Calculated properties

| formula | symmetry | system | theory | mean atomic volume [Å³ per atom] | expt. |
|---|---|---|---|---|---|
| RuPt2 | Immm | - | optB86b-vdW | 14.7 | - |
| trigonal NaInSnF6 | P312, trigonal | - | PET-MAD-S 1.6 (machine-learned potential) | 18.3 | - |
| rhombohedral Sc2SeO | R-3m, rhombohedral | - | AM05 | 15.0 | - |
| GaAlB3N5 | R3m | +1.5% biaxial strain in the (0001) plane | hybrid DFT (HSE06) | 8.0 | - |
| tetragonal K2GaH5 | P4/mmm, tetragonal | - | hybrid DFT (HSE06) | 15.6 | - |
| InAl4Sb3As2 | I-4m2 | - | DFT (PBEsol) | 27.6 | - |
| tetragonal RhCu2 | I4/mmm, tetragonal | - | DFT (r2SCAN) | 12.3 | - |
| cubic Ba2MgCrO6 | Fm-3m, cubic | - | DFT (PBEsol) | 12.2 | - |
| Bi2O2Te | I4/mmm | - | rMS-RPBEl | 20.5 | - |
| tetragonal Rb2ZrClBr5 | I4mm, tetragonal | - | B3PW91 | 36.7 | - |
| inverse Heusler Mn2RuSn | F-43m, cubic | - | SCAN | 15.5 | - |
| tetragonal ZrPtNiZn | I-4m2, tetragonal | - | DFT (PBEsol) | 15.1 | - |
| tetragonal Ru3CuAl4 | P4/mmm, tetragonal | - | PET-OMAD-S (machine-learned potential) | 13.1 | - |
| rhombohedral CdZn4SeTe4 | R3m, rhombohedral | - | PET-OMAD-S+D3(BJ) (machine-learned potential) | 27.0 | - |
| trigonal BaLaZn2Si2 | P-3m1, trigonal | - | HSE03 | 24.8 | - |
| Ta2ZnAl | Amm2 | - | HISS | 16.2 | - |
| tetragonal Al3BN2P2 | P-4m2, tetragonal | - | DFT (PBEsol) | 12.8 | - |
| orthorhombic Zr3PdPt2Zn3In3 | Imm2, orthorhombic | under an applied pressure of 5 GPa | hybrid DFT (HSE06) | 17.3 | - |
| tetragonal LaNiSi | I41md, tetragonal | - | DFT (PBEsol) | 19.7 | - |
| trigonal Zr3V2NbN6 | P3m1, trigonal | - | MACE-MPA-0 (machine-learned potential) | 10.9 | - |
| trigonal Ti3C2N | P-3m1, trigonal | +1.6% uniaxial deformation along [1-100] | DFT (PBEsol) | 9.8 | - |
| monoclinic Mg2S3O | P21, monoclinic | - | MACE-MPA-0 (machine-learned potential) | 17.0 | - |
| AuZn5 | P-62m | at 5 GPa | TM | 13.7 | - |
| orthorhombic Sc3SiTeSe | Imm2, orthorhombic | - | PET-MAD-S 1.6 (machine-learned potential) | 22.4 | - |
| CuAu-ordered CuInS2 | P-4m2 | - | r2SCAN+D3(BJ) | 20.9 | CuInS2 (I-42d): volume = 21.22 Å³/atom (diffraction) |
| monoclinic barium molybdate | P21/m, monoclinic | - | DFT (r2SCAN) | 17.2 | BaMoO4 (I41/a): volume = 16.67 Å³/atom (298 K, diffraction) |
| CsIF6 | R-3 | -1% biaxial strain in the (10-10) plane | DFT (r2SCAN) | 18.6 | - |
| hexagonal BaNi3Li2 | P6/mmm, hexagonal | - | LAK | 16.8 | - |
| monoclinic barium orthostannate | P21/m, monoclinic | - | MACE-MPA-0 (machine-learned potential) | 21.0 | Ba2SnO4 (I4/mmm): volume = 16.17 Å³/atom (diffraction) |
| Hf3Se2 | I4/mmm | - | HSE06+D3(BJ) | 19.7 | - |
| tetragonal BeCdSe2 | P-4m2, tetragonal | - | DFT (PBEsol) | 22.0 | - |
| LaTaNbRu3 | I4/mmm | - | DFT (PBEsol) | 17.5 | - |